Computed values

zinc-blende SiGe [F-43m] was studied in DFT-PBEsol (remark: without LO-TO splitting), where its highest zone-center phonon frequency equals 409 cm-1. When Si0.5Ge0.5 (diamond-type random alloy, Fd-3m) is measured, the highest zone-centre phonon is 490 cm⁻¹ (film, 300 K, Raman scattering). Within PBE+D3(BJ), platinum sulfide (PtS2) [P-3m1] (+1.6% strain applied along the [1-100] axis) is found to have an energy relative to the unstrained cell of 2.371 meV/atom and a uniaxial stress, positive in tension of 2.813 GPa. Within PW91, GePbSSe [Pmc21] is found to have a mean electron effective mass of 0.23 m_e. Within PBE+U, europium cobalt silicide (Eu2Co12Si7) [P-6] is found to have a net magnetic moment of 0.54 μB/atom.